Formula; Space group; Case; experimental value; Method; Remark; Volume [Å³ per atom]
Tl2LiInCl6; P-3m1; -; -; PBE; -; 28.5
GeTiCSn; Pmm2; +0.5% biaxial strain in the (001) plane; -; PBE; -; 19.8
TeI2; P42/mnm; -; -; rev-vdW-DF2; -; 47.3
W3CrN4; C2/m; at 10 GPa; -; PBEsol; -; 9.3
Na3As-type Rb3As; P63/mmc; +2% biaxial strain in the (0001) plane; -; PBEsol+D3; -; 42.0
HfGe2SiO8; Pm; -; -; r2SCAN; -; 9.7
HfN₂Nb; Cm, monoclinic; biaxial ε∥ = +1%, (001) plane; -; r2SCAN; -; 11.3
ScGaN2; R-3m; -; -; LDA; -; 10.0
ordered Mg₀.₅Zn₀.₅O; P4̄m2, tetragonal; biaxial ε∥ = +1.2%, (001) plane; -; PBEsol; -; 11.9
Ga2Al2PSb3; Pm; -; -; PBEsol; -; 26.6
Ti3V2S2Se8; P3m1; -; -; PBE+D3(BJ); -; 19.3
yttrium orthoniobate (YNbO₄); P2₁, monoclinic; -; YNbO4 (C2/c): volume 12.22 Å³/atom (diffraction); PBEsol; -; 11.8
C₅HfNb₂Ta₂; Cm, monoclinic; biaxial ε∥ = -0.8%, (001) plane; -; PET-OMAD-S (machine-learned potential); -; 11.1
S₈TaW; P422, tetragonal; -; -; r2SCAN; -; 18.5
KNaLi2Se2; P4mm; -2% biaxial strain in the (001) plane; -; PET-OMat-S (machine-learned potential); -; 22.8
Au₂CuInSn; P3m1, trigonal; -; -; PET-OMAD-S (machine-learned potential); -; 19.4
As₂CCa₂Sc₂; P6̄m2, hexagonal; under uniaxial strain of +3.6% in the [0001] direction; -; PBEsol; -; 23.1
AlLaSi; I4₁md, tetragonal; biaxial ε∥ = +1.2%, (001) plane; -; SevenNet-0 (machine-learned potential); -; 23.2
RuPtInSb; Cm; -1.2% biaxial strain in the (001) plane; -; SevenNet-l3i5 (machine-learned potential); -; 19.5
O₅TaV; Pmn2₁, orthorhombic; biaxial ε∥ = +1.5%, (100) plane; unstrained O5TaV (Pnma): volume 16.19 Å³/atom (diffraction); PBE; -; 13.6
AlAs₃Ga₃Sb; P3m1, trigonal; biaxial ε∥ = +1.2%, (101̄0) plane; -; GFN1-xTB (tight binding); -; 24.9
N₆NbTa₅; Imm2, orthorhombic; -; -; PET-OMat-S (machine-learned potential); -; 11.6
GeSc₂Se₂Te₂; Imm2, orthorhombic; -; -; PET-OMat-S (machine-learned potential); -; 26.9
Ag2Cu3AuSn2; Pm; -; -; PBE; -; 17.0
NiAs-type chromium(II) telluride; -; biaxial ε∥ = -3%, (0001) plane; unstrained CrTe (P63/mmc): volume 21.31 Å³/atom (diffraction); PBEsol; -; 20.1
KHgCl3; Pm-3m; -; -; PBEsol; doubtful; 28.7
Pd₄Se; P4̄2₁c, tetragonal; -; -; PBEsol; -; 15.4
B32 CdLi; -; -; -; PET-OMAD-S (machine-learned potential); -; 18.0
LaNaO₆Zr₂; Cm, monoclinic; -; -; MACE-MPA-0 (machine-learned potential); -; 14.6
Hf₂N₃Ti; C2/m, monoclinic; under uniaxial strain of -1% in the [001] direction; -; WC; -; 10.8
Ge₄S₂Se₃Sn; R3m, rhombohedral; biaxial ε∥ = +2%, (101̄0) plane; -; PBE; -; 24.4
N₃Ti₂Zr; Immm, orthorhombic; under uniaxial strain of -3% in the [010] direction; -; PET-MAD-S 1.6 (machine-learned potential); -; 10.3